{"formula": "Ru2Co4Ag", "sg": "R3m", "xc": "MACE-MPA-0 (machine-learned potential)", "atomic volume [Å3/atom]": 13}
{"formula": "MgCd2Zn2O5", "sg": "C2", "xc": "r2SCAN", "atomic volume [Å3/atom]": 14}
{"formula": "cubic SrSi2", "xc": "PET-OMAD-S (machine-learned potential)", "atomic volume [Å3/atom]": 23, "measured": "volume = 23.26 Å³/atom (diffraction)"}
{"formula": "La2Pt3In3", "sg": "Amm2", "xc": "optB88-vdW", "atomic volume [Å3/atom]": 24}
{"formula": "Mn3Al3SiGe2", "sg": "Amm2", "xc": "MACE-MPA-0 (machine-learned potential)", "atomic volume [Å3/atom]": 13}
{"formula": "YbPt", "sg": "Pm-3m", "xc": "r2SCAN", "remark": "doubtful", "atomic volume [Å3/atom]": 20, "measured": "YbPt (Pnma): volume = 20.63 Å³/atom (diffraction)"}
{"formula": "NaYbO2", "sg": "R-3m", "xc": "HSE06", "atomic volume [Å3/atom]": 13}
{"formula": "BaSb5O8", "sg": "P4/m", "xc": "r²SCAN-L", "atomic volume [Å3/atom]": 17}